First-principles data

With HSE06, we obtain for TaNaO$_{2}$ (P6$_{3}$/mmc) a calculated min. direct gap of 2.35 eV, a calculated E$_{gap}$ with SO coupling of 2.26 eV, a ρ of 9.05 g/cm³ and a decomposition energy ΔE$_{d}$ (compound minus competing phases) of 18 meV per atom.
Calculations on the (010) surface of SnSe (Ama2) with r²SCAN yield a VBM depth below vacuum of 4.6 eV. Measurements on SnSe (orthorhombic (GeS-type, Pnma)) find an ionisation energy of 4.92 eV ((100) face, XPS secondary cut-off).
Calculations on Al$_{2}$Zn$_{2}$Hg (Immm) with r2SCAN+rVV10 yield a formation energy per atom of 0.1 eV per atom.
Calculations on Ge4O3S5 (P2) with r²SCAN yield a G of 19 GPa and a Young's modulus E of 45 GPa.
With AMSET without the carriers' screening of phonons (r2SCAN's bands fitted to HSE06's, with spin-orbit coupling), we obtain for TiZnCu$_{2}$Te$_{4}$ (P$\bar{4}$2m) (temperature: 600, bands: hse06, carriers: holes, doping: 19) a Seebeck coefficient calculated with AMSET at 600 K and a hole concentration of 10¹⁹ cm⁻³ of 381 uV/K, an AMSET power factor S²σ at optimal hole doping at 600 K of 14.7 μW/(cm K²), a p-type PF_max (AMSET, best axis, 600 K) of 21.4 μW/(cm K²), a p-type power factor anisotropy at 600 K (AMSET, best-axis peak over worst-axis value at the same doping) of 14.3 and a dimensionless figure of merit at 600 K, optimized over hole concentration, for an assumed phonon thermal conductivity of 0.65.
Calculations on Hf$_{2}$MgN$_{3}$ (P$\bar{3}$m1) with r²SCAN yield a plasma energy (minimum over polarisation directions) of 2.31 eV, a plasma frequency anisotropy ω$_{p}$,mid/ω$_{p}$,max along the principal axes of 1, a planar-surface α$_{s}$ of 53 %, a luminous transmittance in daylight (10 nm film) of 58 %, a plasmonic figure of merit −ε′/ε″ at 633 nm of 0.13 and an optical reflectance for 633 nm light of 43 %.
With HSEsol, we obtain for ScHgCsTeSe$_{2}$ (Cmcm) a calculated bandgap of 1.7 eV.
Calculations on the (210) surface of rock-salt SnAs (Fm-3m) with r²SCAN yield an E$_{vac}$ − E$_{F}$ of 4.5 eV.
With r2SCAN's bands fitted to HSE06's (with spin-orbit coupling), we obtain for MgBa$_{3}$Te$_{2}$S$_{3}$ (P$\bar{6}$2m) (temperature: 600, bands: hse06, carriers: electrons, doping: 19) an E$_{g}$ used (HSE06+SOC) of 0.64 eV.
Calculations on PbSbTe$_{3}$ (Cm) with r²SCAN yield a magnetic moment per atom of 0.0 Bohr magnetons per atom.
Calculations on ordered TlAgTe$_{0.5}$S$_{0.5}$ (P2$_{1}$/m) (carriers: holes, per-atom: 0.1) with r²SCAN yield a r2SCAN superconducting transition temperature at a doping of 0.1 holes per atom of 2.5 K, a r2SCAN-based critical temperature for superconductivity in anisotropic theory under p-type doping of 0.1 holes per atom of 2.6 K, an e-ph coupling parameter for 0.1 doped holes per atom using the r²SCAN functional of 1.08 and an ω$_{log}$ (r2SCAN, 0.1 holes/atom) of 2.7 meV.
Calculations on LiZnGaSi3AsSe (R-3m) (temperature: 300) with Boltzmann equation in PET-MAD, on a structure that the potential relaxed and DFT didn't yield a wave-like tunneling fraction of κ$_{L}$ at 300 K from the Boltzmann transport equation with a machine learning potential of 3.18 %, a 4-phonon scattering normalised by total scattering for heat-transporting modes at 300 K (phonon Boltzmann equation, MLFF) of 16.0 %, a cutoff MFP giving half of the total lattice thermal conductivity at 300 K by the BTE with a machine-learned force field of 37.9 nm, a phonon thermal conductivity along a at 300 K from the BTE with MLIP force constants of 10.30 W m⁻¹ K⁻¹, a lattice thermal conductivity κ$_{b}$ at 300 K from BTE calculations with an ML potential of 10.30 W m⁻¹ K⁻¹ and a c-axis lattice thermal conductivity at 300 K from the Boltzmann transport equation with a machine-learned potential of 2.87 W m⁻¹ K⁻¹.